Simulation summary

Calculations on monoclinic AgAlSb4O12 (space group #10) with SevenNet-l3i5 (machine-learned potential) yield a volume of 12.4 Å³ per atom.
With EAM (force field), we obtain for NiAl2 (space group P-3m1) a volume of 13.4 Å³ per atom.
With PBEsol, we obtain for rutile iridium oxide ([001] axis strained by +2%, remaining dimensions unchanged) (remark: without LO-TO splitting) a highest zone-center phonon frequency of 726 cm⁻¹. As measured, unstrained IrO2 (rutile, P42/mnm) has a highest zone-centre phonon of 752 cm⁻¹ (Raman scattering).
With PET-OMAD-S (machine-learned potential), we obtain for Mo3AlC2 MAX phase (-1.2% isotropic strain within the (0001) plane) an energy relative to the unstrained cell of 3.302 meV/atom and a mean in-plane stress, positive in tension of -3.669 GPa.
Calculations on rock-salt zinc oxide (-1% isotropic strain within the (111) plane) with LDA yield a calculated smallest direct gap of 2.680 eV. As measured, unstrained ZnO (P63mc) has a band gap of 3.4 eV (298 K).
Calculations on tetragonal vanadium disilicide (space group #139) with r²SCAN yield a density of states within about 0.2 eV of the Fermi level of 0.392 states/eV per atom and a mean Fermi velocity of 5.275 10⁵ m/s.
Calculations on hexagonal manganese diboride (space group #191) (-1.2% isotropic strain within the (11-20) plane) with r²SCAN (remark: not the ground state) yield a density of states within about 0.2 eV of the Fermi level of 0.421 states/eV per atom, a mean Fermi velocity of 3.762 10⁵ m/s, a spin polarisation near the Fermi level of 39.25 % and a largest spin moment on one atom of 2.725 μB. As measured, unstrained MnB2 (P6/mmm) has an ordered moment of 2.6 μB (for Mn, by neutron diffraction).
Calculations on Mg6GaSb (space group P-6m2) with PET-OMAD-S (machine-learned potential) yield a bulk modulus of 41 GPa.